The Ag_Cu defect in Al7Cu (Fm-3m) (12.5% Ag) was studied in MGGAC (remark: doubtful: the k-mesh, or the interpolation on it, may be too coarse), where its density of states within about 0.4 eV of the Fermi level equals 0.293 states/eV per atom.
The neutral N_i defect in C4Si2Ta3Ti3 (P-3m1) (48-atom cell) was studied in PBEsol+DMFT, where its largest lasting moment of a d shell in the paramagnet equals 0.094 μB and its largest instantaneous moment of a d shell equals 1.562 μB.
rock-salt AsSc(001) (8.1 Å film) was studied in LDA, where its calculated band gap equals 0.0 eV. In experiments on bulk AsSc (Fm-3m), the band gap is 0 eV (metallic, no gap).
Within r2SCAN, Y5FeTe4 (I4/m) is found to have a density of states within about 0.4 eV of the Fermi level of 0.568 states/eV per atom.
Cd2Pb2Se5Sn(11-20) (R-3m) (4.2 Å film) was studied in LDA, where its electron affinity equals 3.7 eV.
Br2HTl(100) (I4/mcm) (3.7 Å film) was studied in HISS, where its calculated smallest direct gap equals 4.295 eV.
The neutral V_Zr defect (next to 8 Au and 4 Zr) in Au2InZr3 (P4/mmm) (24-atom cell, from the pure elements) was studied in HSE06 (remark: doubtful: it includes the strain energy of another functional's geometry), where its defect formation energy equals 2.1 eV.
corundum-type In2O3 (R-3c) was studied in r2SCAN, where its volume equals 13 Å³/atom. Experimentally, In2O3 (R-3c) has a volume of 12.61 Å³/atom (diffraction).
Within r2SCAN, NiPt5(10-10) (P-62m) (8.1 Å film) (remark: doubtful) is found to have a surface energy of 2.0 J/m2.
Within r2SCAN, the neutral V_In defect (next to 6 Ag and 6 In) in Ag7Au3In2 (P3m1) (48-atom cell, from the pure elements) (remark: doubtful) is found to have a defect formation energy of -0.2 eV.
Sc substituting for Zr (site 3 of 3) in Hf2Zr6CN7 (P-1) (1 in 12) was studied in PBEsol, where its density of states within about 0.4 eV of the Fermi level equals 0.289 states/eV per atom.
The neutral V_Pd defect in AlMg3Pd4 (I4/mmm) (32-atom cell) was studied in PBEsol, where its density of states within about 0.4 eV of the Fermi level equals 0.387 states/eV per atom.
Within r2SCAN, the Te_Br defect in a sheet of BrCaO (1 in 8) (remark: doubtful) is found to have an electron affinity of 6.1 eV.
Within HISS, AlAu2(010) (Cmc2_1) (8.9 Å film) (remark: doubtful: it includes the strain energy of another functional's geometry) is found to have a surface energy of 1.2 J/m2.
ordered Hf0.5Ti0.5S0.5Se1.5 (Pm) was studied in HISS+SOC, where its calculated band gap equals 0.7 eV.
Bi2O6U(11-20) (P-3m1) (7.7 Å film) was studied in HSEsol, where its electron affinity equals 3.1 eV.
The Ca_Au defect in Au (3.7% Ca) was studied in PBEsol, where its density of states within about 0.4 eV of the Fermi level equals 0.307 states/eV per atom.
Within r²SCAN+D3(BJ), ordered Zr0.5Ti0.5Si2 (Pmma) is found to have a density of states within about 0.4 eV of the Fermi level of 0.259 states/eV per atom.
The neutral Co_Y defect in Co2LaY (Amm2) (28-atom cell) was studied in PBEsol, where its mean outward shift of the defect site's first shell of neighbours equals -0.128 Å and its largest shift of a host atom equals 0.519 Å.
Within GAM, a slab cut parallel to the (010) plane of Ag2Ba4N (about 12 Å thick (on the ordered crystal's own axes), with Pb for the outermost Ba) is found to have a work function of 2.9 eV.
Y6Al2O (Fm-3m) was studied in r2SCAN, where its lattice constant a equals 9.565 Å.
Within LDA, the neutral Au_Al defect (site 2 of 3) in Al4Au3MgSr2 (P-4m2) (30-atom cell) is found to have a density of states within about 0.4 eV of the Fermi level of 0.508 states/eV per atom.
The (11-20) surface of MgPbSnS3 (P3m1) (9.9 Å film) was studied in HISS, where its calculated band gap equals 1.3 eV.
Vanadium replacing zinc in ordered Hg0.75Zn0.25Te (R3m) (1 in 4) was studied in HSE06 (remark: doubtful: the moment doesn't fit the electron count, so bands are partly filled on this k-mesh), where its calculated widest gap near the Fermi level equals 0.316 eV, its calculated gap between filled and empty levels equals 0.000 eV, its net spin moment of the cell equals 2.75 μB and its largest spin moment on one atom equals 2.591 μB.